{"compound": "B20 CoGe", "space_group": "P213", "system": "(001) surface, 6.9 Å film", "method": "PBE", "E_vac − EF [eV]": 4.2}
{"compound": "Co1 Ru1 Si2 V2(100) slab", "space_group": "Pmn2_1, No. 31", "system": "thickness t = 7.4 Å", "method": "RPBE", "E_vac − EF [eV]": 4.3}
{"compound": "Fe3Ni2", "space_group": "C2/m", "system": "(100) surface, 5.7 Å film", "method": "PBEsol", "E_vac − EF [eV]": 4.7}
{"compound": "ZnTiSb2", "space_group": "R3m", "system": "sheet, 3 layers", "method": "LDA", "remark": "doubtful", "E_vac − EF [eV]": 4.7}
{"compound": "Mo1 S2", "system": "Br_S in a sheet, 1 in every 24 substituted", "method": "PBEsol", "remark": "doubtful", "E_vac − EF [eV]": 4.3}
{"compound": "Nb1 P1(110) slab", "space_group": "I4_1md, No. 109", "system": "thickness t = 3.5 Å", "method": "RPBE", "E_vac − EF [eV]": 4.0}
{"compound": "Fe(001) slab", "space_group": "Fm-3m, No. 225", "system": "thickness t = 18.7 Å", "measured": "Fe (Im-3m): work function 4.67 eV ((001) face)", "method": "PBEsol", "remark": "doubtful", "E_vac − EF [eV]": 5.1}
{"compound": "Ce1 Cu2 Ge2(100) slab", "space_group": "I4/mmm, No. 139", "system": "thickness t = 8.2 Å", "method": "PBEsol", "E_vac − EF [eV]": 4.0}
{"compound": "Au1 Hf2", "system": "thin (001)-oriented layer, thickness ≈ 12 Å, Zr substituted for the outermost Hf", "method": "PBEsol", "E_vac − EF [eV]": 4.1}
{"compound": "WMoTe4", "space_group": "Pmn21", "system": "sheet, 4 layers", "method": "PBE+D3(BJ)", "E_vac − EF [eV]": 4.4}
{"compound": "Ge1 Ni2 Si1(010) slab", "space_group": "Pmc2_1, No. 26", "system": "thickness t = 11.2 Å", "method": "PBEsol", "E_vac − EF [eV]": 4.5}
{"compound": "MgIn2", "system": "(010) film, about 9 Å thick ({001} on the underlying tetragonal axes), with Cd for the outermost In", "method": "PBEsol+D3", "E_vac − EF [eV]": 3.8}
{"compound": "TiVC2", "space_group": "R-3m", "system": "(10-10) surface, 3.5 Å film", "method": "PBE", "E_vac − EF [eV]": 3.8}
{"compound": "Ru2 Ti1 W1(110) slab", "space_group": "P4/mmm, No. 123", "system": "thickness t = 6.3 Å", "method": "PBE", "E_vac − EF [eV]": 4.5}
{"compound": "WC-type MoN(11-20) slab", "space_group": "P-6m2, No. 187", "system": "thickness t = 8.5 Å", "measured": "MoN (phase not stated): work function 5.33 eV (capacitor top electrode material)", "method": "PBEsol", "E_vac − EF [eV]": 4.4}
{"compound": "MgPb3", "space_group": "P-6m2", "system": "(11-20) surface, 7.0 Å film", "method": "PBE", "E_vac − EF [eV]": 3.6}